[HISS] Ga5AlN4Sb2 (P3m1): calculated electronic band gap = 0.00 eV
[HSE] ZrSnO4 (C2/c): calculated electronic band gap = 5.09 eV
[GGA-PBEsol] In2AlP3 (P63mc): calculated electronic band gap = 1.20 eV
[LDA] β-V2O5 (P2_1/m): calculated electronic band gap = 1.33 eV [lab value: V2O5 (Pmmn): band gap 2.17 eV (n-type, bulk oxide)]
[HSE] CdHgSTe (R3m): calculated electronic band gap = 0.00 eV
[mBEEF] Zr2Sn (I4/mmm): calculated electronic band gap = 0.00 eV
[HSE] CaSn5Te6 (C2/m): calculated electronic band gap = 0.62 eV
[r2SCAN0] wurtzite-derived Zn3MoN4, ε_biax = -2% in the (001) plane: calculated electronic band gap = 4.21 eV
[r²SCAN] LiTaF6 (Fm-3m): calculated electronic band gap = 6.80 eV
[PBE0] SnSi3 (P-4m2), at a pressure of 1 GPa: calculated electronic band gap = 1.41 eV
[HLE17] Hf2Ni2GaSb (I-42d): calculated electronic band gap = 0.26 eV
[HSE] CaBi2S4 (Cmcm): calculated electronic band gap = 1.67 eV
[HSE] SnMoTe4 (P-6m2): calculated electronic band gap = 0.00 eV
[DD-r2SCANH] MgAl2Se4 (I-42m), under biaxial strain of +3% in the (001) plane, other dimensions fixed: calculated electronic band gap = 3.58 eV
[LDA] vacancy-ordered double perovskite Cs2PtCl6, at a pressure of 4 GPa: calculated electronic band gap = 1.45 eV [lab value: Cs2PtCl6 (Fm-3m) at ambient pressure: optical gap 2.16 eV (powder)]
[HSE] SrCaO2 (I4_1/amd): calculated electronic band gap = 4.97 eV